[PBEsol] Fe2MnNi in P2/m (remark: doubtful): density = 9.010 g/cm³, mean distance to the nearest neighbour = 2.432 Å, lattice constant a = 4.261 Å, lattice constant b = 2.432 Å, lattice constant c = 4.273 Å, β of the conventional cell = 110.3 °
[PBEsol] O2RbSb in C2/c: density = 4.794 g/cm³, mean distance to the nearest neighbour = 2.190 Å, lattice constant a = 7.971 Å, lattice constant b = 8.911 Å, lattice constant c = 5.603 Å, β of the conventional cell = 123.6 °
[PBEsol] YZn2Si2 in P-3m1: density = 4.868 g/cm³, mean distance to the nearest neighbour = 2.521 Å, lattice constant a = 4.100 Å, lattice constant c = 6.462 Å, mean distance from the Zn site to its 4 nearest neighbours = 2.457 Å
[PBEsol] In6O12Te in R-3: density = 7.117 g/cm³, mean distance to the nearest neighbour = 2.037 Å, lattice constant a = 9.492 Å, lattice constant c = 9.048 Å [observed: a = 9.441, c = 8.994 Å (powder, cell quoted from ICSD 245526)]
[PBEsol] zirconium titanium tantalum nitride (ZrTiTaN3) in P-3m1, ordered P-3m1 structure with 0% unlike-atom pairs: density = 9.539 g/cm³, mean distance to the nearest neighbour = 2.170 Å, lattice constant a = 3.095 Å, lattice constant c = 15.20 Å
[r2SCAN] rhombohedral barium titanium oxide in R3m: density = 5.944 g/cm³, mean distance to the nearest neighbour = 2.053 Å, lattice constant a = 5.680 Å, lattice constant c = 6.994 Å, shortest distance from Ti to another atom = 1.872 Å [observed: a = 5.654, c = 6.954 Å (diffraction); BaTiO3 (P4mm): density = 5.9 g/cm³ (single crystal, given as specific gravity)]
[PBEsol] Ni-Au compound Ni3Au4 in Cm, spins antiparallel between neighbouring (010) planes (remark: doubtful: a label or description may not fit the structure that was computed): density = 16.11 g/cm³, mean distance to the nearest neighbour = 2.550 Å
[PBE] Ti-Nb-Co compound TiNbCo4 in F-43m, (001) plane strained biaxially by +0.75%: density = 8.290 g/cm³, mean distance to the nearest neighbour = 2.489 Å, shortest distance from Nb to its first shell of neighbours = 2.764 Å, longest distance from Nb to its first shell of neighbours = 2.904 Å, strain normal to the (001) plane = -0.649 %